{"formula": "2H-carborundum", "sg": "P6_3mc", "case": "(0001) biaxial strain, ε = +1%", "xc": "PBEsol", "computed minimum vertical band gap [eV]": 3.718, "measured": "unstrained SiC (3C, F-43m): smallest direct gap 6.0 eV (298 K)"}
{"formula": "WMo3", "sg": "P2/m", "xc": "EAM (force field)", "G_Hill [GPa]": 132.5, "isotropic Young's modulus in the Voigt–Reuss–Hill (VRH) scheme [GPa]": 344.9, "Poisson's ratio (Voigt–Reuss–Hill average)": 0.301, "longitudinal sound velocity vl (polycrystalline) [km s⁻¹]": 6.118, "isotropic aggregate VS [km s⁻¹]": 3.265, "θD from the mean sound velocity [K]": 433.2}
{"formula": "NiRh4Fe5", "sg": "P4/m", "xc": "MACE-MPA-0 (machine-learned potential)", "G_Hill [GPa]": 51.04, "isotropic Young's modulus in the Voigt–Reuss–Hill (VRH) scheme [GPa]": 140.7, "c11 [GPa]": 275.3, "c12 [GPa]": 125.9, "c13 [GPa]": 178.5, "c33 [GPa]": 216.2}
{"formula": "HgSr2B2O6", "sg": "R-3m", "case": "(0001) biaxial strain, ε = -1%", "xc": "r2SCAN", "atomic volume [Å^3/atom]": 13.0}
{"formula": "HfVS4", "sg": "Cmmm", "xc": "PBEsol", "density of states within about 0.2 eV of the Fermi energy [states/eV per atom]": 0.600, "spin polarisation of the electronic states near the Fermi level [%]": 83.59, "maximum local spin moment [μB]": 1.006}
{"formula": "Ga2In4Se5S", "case": "2D form", "xc": "PBEsol", "effective mass of electrons [m_e]": 0.18}
{"formula": "MoW2Ta", "sg": "P2/m", "xc": "r2SCAN", "softest optical mode frequency at q = 0 (negative if unstable) [cm-1]": 147.7}
{"formula": "ordered GaTe0.5Se0.5", "sg": "R3m", "case": "(0001) biaxial strain, ε = -1%", "xc": "HSE06@PBE", "remark": "doubtful: the step to a band edge, which was taken from another method's bands, may not hold here", "computed E_gap [eV]": 0.91, "measured": "GaTe0.5Se0.5 (alloy, monoclinic, C2/m): band gap 1.8 eV (nanostructure, photoluminescence)"}
{"formula": "Co3Fe5B4", "sg": "Cm", "xc": "MACE-MPA-0 (machine-learned potential)", "ΔHf [eV/atom]": -0.30}
{"formula": "Fe2BSb", "sg": "P2_1", "case": "(001) biaxial strain, ε = +2.25%", "xc": "MACE-MPA-0 (machine-learned potential)", "strain energy per atom [meV per atom]": 6.643, "average in-plane stress (tensile positive) [GPa]": 3.353}
{"formula": "TiMoC", "sg": "P3m1", "case": "+1% uniaxial strain along [0001]", "xc": "PBEsol", "mean transverse strain ε_trans [%]": -0.201}
{"formula": "ordered Hf0.5Zr0.5N", "sg": "P-6m2", "xc": "LAK", "density of states within about 0.2 eV of the Fermi energy [states/eV per atom]": 0.253, "average Fermi velocity [10⁵ m/s]": 5.848}
{"formula": "Zn5MgSe6", "sg": "Pmm2", "xc": "PBEsol", "effective mass of electrons [m_e]": 0.11}
{"formula": "AgCrSSe", "sg": "R3m", "xc": "PBE", "atomic volume [Å^3/atom]": 19.9}
{"formula": "Ti3TaC4", "sg": "Pm-3m", "xc": "PBEsol", "atomic volume [Å^3/atom]": 10.2}
{"formula": "silicon(IV) oxide", "sg": "C222_1", "case": "(100) biaxial strain, ε = -1.5%", "xc": "PBEsol+D3", "computed minimum vertical band gap [eV]": 5.770, "measured": "unstrained SiO2 (P42/mnm): optical gap 8.75 eV (single crystal, 290 K, optical absorption threshold)"}
{"formula": "zinc-blende ZnS", "sg": "F-43m", "case": "+1.6% uniaxial strain along [001]", "xc": "PET-OMAD-S (machine-learned potential)", "strain energy per atom [meV per atom]": 0.915, "stress along the uniaxial loading direction (positive for tension) [GPa]": 0.948}
{"formula": "Ta3SeI7", "sg": "P6_3mc", "case": "external pressure of 8 GPa", "xc": "PBE+D3(BJ)", "cell length a [Å]": 7.251, "cell length c [Å]": 12.43, "theoretical density [g/cc]": 8.860, "mean NN distance [Å]": 2.678, "minimum first-shell coordination distance d_min of Ta [Å]": 2.515, "largest Ta–ligand distance in the first coordination shell [Å]": 2.901}
{"formula": "RuTi", "sg": "Pm-3m", "case": "on the lattice of RuAl", "xc": "r2SCAN", "mean NN distance [Å]": 2.583, "average distance from the Ti site to its 8 nearest neighbors [Å]": 2.583}
{"formula": "V2SrP4O14", "sg": "P-1", "xc": "PBEsol", "maximum local spin moment [μB]": 1.872}
{"formula": "TiSiC2", "sg": "P3m1", "xc": "LDA", "c13 [GPa]": 142.9, "c33 [GPa]": 188.8, "c44 [GPa]": 74.19}
{"formula": "cubic barium zirconium oxide", "sg": "Pm-3m", "case": "(110) biaxial strain, ε = +2.4%", "xc": "GW (G0W0@PBE)", "computed minimum vertical band gap [eV]": 4.504, "measured": "unstrained BaZrO3 (cubic perovskite, Pm-3m): smallest direct gap 5.3 eV (Γ-Γ)"}
{"formula": "LaBiAl2O6", "sg": "P42/mcm", "xc": "MACE-MPA-0 (machine-learned potential)", "atomic volume [Å^3/atom]": 11.2}
{"formula": "NbW2MoSe8", "sg": "P3m1", "xc": "PBE+D3(BJ)", "atomic volume [Å^3/atom]": 20.1}